r2SCAN meta-GGA run on Mn4Pt (#12) finished: mean atomic volume = 14.6 Å^3/atom
r2SCAN+U+rVV10 run on CoI10Y6 (#2) finished: mean atomic volume = 36.2 Å^3/atom
r2SCAN meta-GGA run on Fe6NiRh (#123) finished: mean atomic volume = 12.1 Å^3/atom
r2SCAN meta-GGA run on AgHS (#43) finished: mean atomic volume = 18.7 Å^3/atom
r2SCAN meta-GGA run on Sr2Tl3Bi3 (Fmmm) finished: mean atomic volume = 32.1 Å^3/atom
r2SCAN meta-GGA run on AsCoRuSb3 (#12) finished: mean atomic volume = 19.6 Å^3/atom
r2SCAN+rVV10 run on RbCrI3 (C2/c) finished: mean atomic volume = 37.8 Å^3/atom; vs experiment: RbCrI3 (C2): volume = 37.65 Å³/atom (diffraction)
r2SCAN meta-GGA run on Br3KPd (#62) finished: mean atomic volume = 27.7 Å^3/atom
r2SCAN meta-GGA run on FeO (#129) finished: mean atomic volume = 9.6 Å^3/atom; vs experiment: FeO (R-3m): volume = 10.04 Å³/atom (12 K, diffraction)
r2SCAN meta-GGA run on Cu3ScS3 (R-3) finished: mean atomic volume = 16.2 Å^3/atom
r2SCAN meta-GGA run on F6IrTl (#166) finished: mean atomic volume = 16.2 Å^3/atom
r2SCAN meta-GGA run on OZr3 (#167) finished: mean atomic volume = 18.0 Å^3/atom; vs experiment: volume = 17.83 Å³/atom (diffraction)
r2SCAN meta-GGA run on Cs2F6InNa (#225) finished: mean atomic volume = 17.6 Å^3/atom; vs experiment: volume = 17.65 Å³/atom (diffraction)
DFT (PBE) run on B6Co2La2Ni5 (#12) finished: mean atomic volume = 11.8 Å^3/atom
r2SCAN meta-GGA run on Ca2MgO7Si2 (#14) finished: mean atomic volume = 12.3 Å^3/atom; vs experiment: Ca2MgO7Si2 (P-421m): volume = 12.81 Å³/atom (diffraction)
DFT (PBE) run on Ru2TaZr (#225), non-spin-polarized finished: mean atomic volume = 16.6 Å^3/atom
r2SCAN+U run on CeFeO3 (#62) finished: mean atomic volume = 12.0 Å^3/atom
r2SCAN+rVV10 run on BaNiS2 (#129) finished: mean atomic volume = 21.9 Å^3/atom; vs experiment: volume = 21.82 Å³/atom (diffraction)
r2SCAN meta-GGA run on AuCs3FeO4 (#15) finished: mean atomic volume = 22.2 Å^3/atom
DFT (PBE) run on AlB2-type B2Be finished: mean atomic volume = 7.1 Å^3/atom
r2SCAN meta-GGA run on La3Ce4Th4 (I4/mmm) finished: mean atomic volume = 30.7 Å^3/atom
optB86b-vdW run on ClH2I3P2 (#1) finished: mean atomic volume = 26.1 Å^3/atom
HSE06 hybrid DFT run on Ba2BiCoO6 (#139) finished: mean atomic volume = 14.0 Å^3/atom
r2SCANh run on La5Lu3Hf8O28 (C2) finished: mean atomic volume = 13.8 Å^3/atom
r2SCAN+U run on KY2NiO5 (Pnma) finished: mean atomic volume = 13.2 Å^3/atom
DFT (PBE) run on laitakarite (Bi4Se3) finished: mean atomic volume = 31.8 Å^3/atom; vs experiment: volume = 30.08 Å³/atom (diffraction)
DFT (PBE) run on DyGePt (#62) finished: mean atomic volume = 19.6 Å^3/atom; vs experiment: volume = 19.21 Å³/atom (diffraction)
r2SCAN meta-GGA run on FeSiSr (#129) finished: mean atomic volume = 24.1 Å^3/atom
DFT (PBE) run on IrTaZn (#194) finished: mean atomic volume = 15.3 Å^3/atom
PBE0 run on N3Na (#152) finished: mean atomic volume = 13.9 Å^3/atom
r2SCAN meta-GGA run on gamma-FeSi2 finished: mean atomic volume = 12.9 Å^3/atom; vs experiment: FeSi2 (P4/mmm): volume = 12.88 Å³/atom (diffraction)
r2SCAN meta-GGA run on AsCrCuO5 (#15) finished: mean atomic volume = 11.6 Å^3/atom